## CaMn6GaGe5 (P-6m2)
DFT-r2SCAN results
volume per atom: 16 Å^3/atom

## CrBa3O6 (Cmc21, no. 36)
DFT-r2SCAN results
volume per atom: 20 Å^3/atom

## CoBaSiO4 (P63, no. 173)
HSE06+D3 results
volume per atom: 15 Å^3/atom

## ZrY2N3 (P-3m1, no. 164)
DFT-r2SCAN results
volume per atom: 14 Å^3/atom

## MoThSi2 (Pnma, no. 62)
DFT-r2SCAN results
volume per atom: 19 Å^3/atom

## V3Ca2O8 (C2/m, no. 12)
DFT-HSE06 results
volume per atom: 12 Å^3/atom

## Fe12LaB6 (R-3m, no. 166)
DFT-r2SCAN results
volume per atom: 11 Å^3/atom

## CaFeO3 (Pnma)
DFT-r2SCAN results
volume per atom: 11 Å^3/atom

## Cu4HfSi2 (P42/mnm, no. 136)
DFT-r2SCAN results
volume per atom: 13 Å^3/atom

## Ca5P3H (P63/mcm)
r2SCAN+rVV10 results
volume per atom: 21 Å^3/atom

## TiGa6 (I4/mmm)
DFT-r2SCAN results
volume per atom: 17 Å^3/atom

## ScLa3O6 (R-3, no. 148)
DFT-HSE06 results
volume per atom: 16 Å^3/atom

## Al8ScCa3 (R3m, no. 160)
DFT-r2SCAN results
volume per atom: 20 Å^3/atom

## GeSi2Se6 (C2/c, no. 15)
DFT-r2SCAN results
volume per atom: 27 Å^3/atom

## HgCd2Te3 (Cc)
DFT-r2SCAN results
volume per atom: 35 Å^3/atom

## Pd2V8O15 (C2/c)
DFT-r2SCAN results
volume per atom: 10 Å^3/atom

## Ga2Pd (Fm-3m, no. 225)
DFT-r2SCAN results
volume per atom: 17 Å^3/atom

## LaSiTe3 (R-3, no. 148)
r2SCAN+rVV10 results
volume per atom: 36 Å^3/atom

## Sn3Ni8Mn5 (R-3m, no. 166)
DFT-r2SCAN results
volume per atom: 13 Å^3/atom

## CuTc4Ti5 (P4/mmm, no. 123)
DFT-r2SCAN results
volume per atom: 15 Å^3/atom

## Sn2Mg5Sr (Immm, no. 71)
DFT-r2SCAN results
volume per atom: 27 Å^3/atom

## InScTe3 (R3m, no. 160)
r2SCAN+rVV10 results
volume per atom: 33 Å^3/atom

## SnSr2S4 (P21/m, no. 11)
DFT-r2SCAN results
volume per atom: 27 Å^3/atom
measured: SnSr2S4 (Ama2): volume = 26.61 Å³/atom (diffraction)

## SnCa2O4 (Pbam, no. 55)
DFT-r2SCAN results
volume per atom: 13 Å^3/atom
measured: volume = 13.02 Å³/atom (diffraction)

## InGeTe (R-3m, no. 166)
r2SCAN+rVV10 results
volume per atom: 31 Å^3/atom

## HgNa2Te2 (Ibam, no. 72)
r2SCAN+rVV10 results
volume per atom: 30 Å^3/atom

## orthorhombic VPO4 (Cmcm, no. 63)
DFT-r2SCAN results
volume per atom: 11 Å^3/atom
measured: volume = 10.65 Å³/atom (diffraction)

## BaSrMgTeO6 (F-43m)
DFT-r2SCAN results
volume per atom: 13 Å^3/atom

## Mg6GeO8 (Fm-3m)
DFT-HSE06 results
volume per atom: 10 Å^3/atom

## Bi5KS8 (Cm, no. 8)
DFT-HSE06 results
volume per atom: 30 Å^3/atom

## VOF2 (I4cm, no. 108)
DFT-HSE06 results
volume per atom: 14 Å^3/atom

## Mg2Si2AsP3 (C2, no. 5)
DFT-r2SCAN results
volume per atom: 21 Å^3/atom